Calculated properties

When Au2PdIn [P4/mmm] is calculated with PW91, the density of states within about 0.2 eV of the Fermi level is 0.416 states/eV per atom and the mean Fermi velocity is 7.172 10⁵ m/s.
We ran DFT (PBEsol) on beta-BeO ((001)-plane biaxial strain: -1%) and found that its strain normal to the (001) plane is 0.528 %.
We ran r2SCAN meta-GGA on CuAu-ordered CuInSe<sub>2</sub> (uniaxial strain ε = +3% along [001]) and found that its computed band gap is 0.00 eV. Experiment gives unstrained CuInSe2 (chalcopyrite, I-42d) a band gap of 1.04 eV (single crystal, 300 K, spectroscopic ellipsometry).
When Ba<sub>5</sub>Bi<sub>3</sub> [P6<sub>3</sub>/mcm] is calculated with DFT (PBEsol), the lattice constant a is 10.18 Å, the lattice constant c is 7.760 Å, the density is 6.260 g/cm³ and the mean distance to the nearest neighbour is 3.544 Å. In experiments on Ba5Bi3 (P63/mcm), a = 10.13, c = 7.79 Å (Mn5Si3 type, X-ray diffraction) and the density is 6.31 g/cm³ (Mn5Si3 type, X-ray diffraction).